Computed values

Within r2SCAN+U, CuCrTiO4 (space group P4122) is found to have an atomic volume of 10.6 Å^3/atom.
Experimentally, NaV2O4 (C2/c) has a volume of 11.58 Å³/atom (293 K, diffraction). Within r2SCAN+U, NaV₂O₄ (space group Pnma, orthorhombic) is found to have an atomic volume of 10.1 Å^3/atom.
BiRhRuO₆ (space group P2₁/c, monoclinic) was studied in r2SCAN+rVV10, where its atomic volume equals 11.5 Å^3/atom.
Within r²SCAN, CuHfVO5 (space group P-1) is found to have an atomic volume of 11.1 Å^3/atom.
Within r²SCAN, SrPrInSnO₆ (space group Pc, monoclinic) is found to have an atomic volume of 13.6 Å^3/atom.
Experiment gives CrS (P63/mmc) a volume of 14.81 Å³/atom (diffraction). CrS (space group P6₃/mmc, hexagonal) was studied in r²SCAN, where its atomic volume equals 16.0 Å^3/atom.
GeRu₂O₇ (space group P2₁/c, monoclinic) was studied in r2SCAN+rVV10, where its atomic volume equals 10.1 Å^3/atom.
SrScO (space group Cmcm, orthorhombic) was studied in r²SCAN, where its atomic volume equals 26.6 Å^3/atom.
Within r²SCAN, BaFe₄As₄ (space group Pmm2, orthorhombic) is found to have an atomic volume of 20.4 Å^3/atom.
Within r2SCAN+rVV10, CuTiO₂(TeO₃) (space group P1̄, triclinic) is found to have an atomic volume of 13.3 Å^3/atom.
Fe₃Co₄Al (space group R3̄m, rhombohedral) was studied in r²SCAN, where its atomic volume equals 11.4 Å^3/atom.
ScMoO₂ (space group C2/c, monoclinic) was studied in r2SCAN+U, where its atomic volume equals 14.0 Å^3/atom.
Within r²SCAN, BaCa₂O₃ (space group Pmma, orthorhombic) is found to have an atomic volume of 16.4 Å^3/atom.
Within r2SCANh, Mn₄O₅(OH)₃ (space group Cm, monoclinic) is found to have an atomic volume of 8.5 Å^3/atom.
Within revTPSS, CaMgCu₄ (space group F4̄3m, cubic) is found to have an atomic volume of 15.2 Å^3/atom.
Within r²SCAN, ScRuN (space group Amm2, orthorhombic) is found to have an atomic volume of 12.3 Å^3/atom.
As measured, Ga2Se3 (Cc) has a volume of 24.56 Å³/atom (diffraction). orthorhombic Ga2Se3 (space group Imm2) was studied in r2SCAN+rVV10, where its atomic volume equals 24.6 Å^3/atom.
BaNi₃Se₄ (space group P2₁/m, monoclinic) was studied in r²SCAN, where its atomic volume equals 24.9 Å^3/atom.
In the lab, PtS (P42/mmc) shows a volume of 18.36 Å³/atom (diffraction). Within r2SCAN+rVV10, PtS (space group R3̄m, rhombohedral) is found to have an atomic volume of 18.8 Å^3/atom.
Cu₂Al₂O₅ (space group Pna2₁, orthorhombic) was studied in r²SCAN, where its atomic volume equals 9.3 Å^3/atom.
La2(Te2O5)(SO3)(SO4) (space group P1) was studied in r2SCAN+rVV10, where its atomic volume equals 14.8 Å^3/atom.
Within r²SCAN, Li₄OCl₂ (space group I4/mmm, tetragonal) is found to have an atomic volume of 13.2 Å^3/atom.
Within r2SCAN+rVV10, PdScAlTe5 (space group C2/m) (no spin) is found to have an atomic volume of 28.9 Å^3/atom.
Within HSE06, Mn₂MoO₆ (space group P1̄, triclinic) is found to have an atomic volume of 11.2 Å^3/atom.
La₂AlO₄ (space group I4/mmm, tetragonal) was studied in r²SCAN, where its atomic volume equals 12.8 Å^3/atom.
Within r²SCAN, RbSmGaH₇ (space group P2₁, monoclinic) is found to have an atomic volume of 15.0 Å^3/atom.
Within r2SCAN+rVV10, IrSbTe₄ (space group Pca2₁, orthorhombic) is found to have an atomic volume of 27.3 Å^3/atom.
La2VO5 (space group P212121) was studied in r2SCAN+U, where its atomic volume equals 13.2 Å^3/atom.
Experiment gives KPO3 (Pnma) a volume of 17.11 Å³/atom (diffraction). Within r2SCAN0, KPO₃ (space group Pbcm, orthorhombic) (spin-unpolarized) is found to have an atomic volume of 13.8 Å^3/atom.
In the lab, CuO2 (Fmmm) shows a volume of 18.93 Å³/atom (diffraction). Within r2SCAN+U, CuO₂ (space group Pnnm, orthorhombic) is found to have an atomic volume of 9.9 Å^3/atom.
HgGa2SnAs4 (space group I-4) was studied in r2SCAN+rVV10, where its atomic volume equals 25.1 Å^3/atom.
CuTiO₃ (space group P1̄, triclinic) was studied in r2SCAN+U, where its atomic volume equals 10.6 Å^3/atom.